Simulation summary

When BaSi2 in #212 is calculated with PBEsol (remark: without LO-TO splitting), the highest zone-center phonon is 369 cm-1. Measurements on BaSi2 (orthorhombic, Pnma) find a highest zone-centre phonon of 486 cm⁻¹ (film, Raman microscopy).
When ZrGeO4 in #20 (on the lattice of TiGeO4) is calculated with vdW-DF-cx, the calculated band gap is 4.61 eV.
When Ga2Se2Te in #166 is calculated with rVV10, the volume is 24.8 Å³/atom. When Ga2Se2Te (I41md) is measured, the volume is 28.26 Å³/atom (diffraction).
We ran PET-OMat-S (machine-learned potential) on AgCoP in P4/nmm (remark: without LO-TO splitting) and found that its highest zone-center phonon is 340 cm-1.